[PBEsol] In₆GaB₃P₄As₆ (No. 5) (remark: doubtful: it relaxed to a cell whose proportions differ from the given one's by over 8%): mean atomic volume = 22 Å3/atom
[r2SCAN] strontium titanium oxide SrTiO₃ (No. 148), (101̄1) facet, 4.4 Å thick layer: E_vac − E_VBM = 5.1 eV; vs lab value: SrTiO3 (cubic perovskite, Pm-3m): ionisation energy 7.5 eV ((001) face, photoelectron spectroscopy)
[PBEsol] Rb5KMo2Se8 (P-42m) (remark: doubtful: the cell and its end members may not have kept one structure): enthalpy of mixing ΔH_mix from the I4̄3m end members K₃MoSe₄ and Rb₃MoSe₄ = 1.277 meV per atom
[PBEsol] MgCo3Al2, (110) film, about 8 Å thick: a = 4.040 angstrom, lattice parameter b = 8.738 angstrom, average nearest-neighbor distance ⟨d_NN⟩ = 2.429 angstrom, height difference Δz between the highest and lowest atoms = 6.756 angstrom